Computed values

Within GGA-PBEsol, wurtzite gallium(III) arsenide (P6_3mc) (+6.75% shear strain between [0001] and [11-20]) (remark: without LO-TO splitting) is found to have a highest zone-center phonon of 265 cm⁻¹. In experiments on GaAs (P63mc), the highest zone-centre phonon is 267 cm⁻¹ (nanostructure, Raman scattering at room temperature).